Formula  Symmetry  Case  Functional  Cell volume per atom [A^3/atom]  experiment
MgCd2HgS4  P3m1  -  DFT (LDA)  23.5  -
Cs₄CdZnGe₂  C2/m  -1.5% (001) biaxial strain  DFT-r2SCAN  39.7  -
Li₂HgSnS₂Te₂  C2  -  DFT-r2SCAN  27.6  -
PtCoNi₂Si₈  R3̄m  external pressure of 6 GPa  SevenNet-l3i5 (machine-learned potential)  13.3  -
Zn₂Ni₁₂CuAg  Cmmm  -1.5% (001) biaxial strain  DFT-PBEsol  10.9  -
L12 PtCo₃  -  -  DFT (LDA)  11.4  -
Cd₅Zn₃S₇Te  Cm  -  DFT-r2SCAN  24.1  -
Mg₂Sc₂O₅  P6₃/mmc  -  DFT-r2SCAN  12.2  -
CoTiCl6  R-3  -  DFT-PBEsol  20.5  -
Ag7Bi3  C2/m  -  DFT-r2SCAN  21.3  -
cubic tin(II) telluride  -  +0.5% [111] uniaxial strain  vdW-DF-cx  31.5  unstrained SnTe (Fm-3m): volume 31.55 Å³/atom (diffraction)
W₃Mo₄  Fmm2  -  DFT-r2SCAN  15.8  -